Tl2PdCl3Br (Amm2), +1.6% uniaxial strain along [001], other dimensions held / DSH+SOC / calculated direct band gap 3.918 eV
trigonal MgZnO$_2$ (P3m1) / HSE06 / calculated direct band gap 3.520 eV [measured: MgZnO2 (alloy, P63mc): band gap 4.5 eV (film)]
half-Heusler TaFeSb, under biaxial strain of +1.6% in the (111) plane / r²SCAN / calculated direct band gap 1.675 eV
monoclinic Ba$_2$LaNbO$_6$ (C2/m) / HISS / calculated direct band gap 5.410 eV
tetragonal Sr$_4$GeS$_5$ (I4/mmm) / r²SCAN+SOC / calculated direct band gap 1.430 eV
triclinic SnPb$_2$O$_4$ (P1), under biaxial strain of +1.5% in the (001) plane / HSE06 / calculated direct band gap 2.905 eV
Ga7NAs6 (R3) / GW (G₀W₀@r²SCAN) / calculated direct band gap 1.231 eV
SbBr3 (P-1), at 4 GPa / HSE06+D3(BJ) / calculated direct band gap 2.589 eV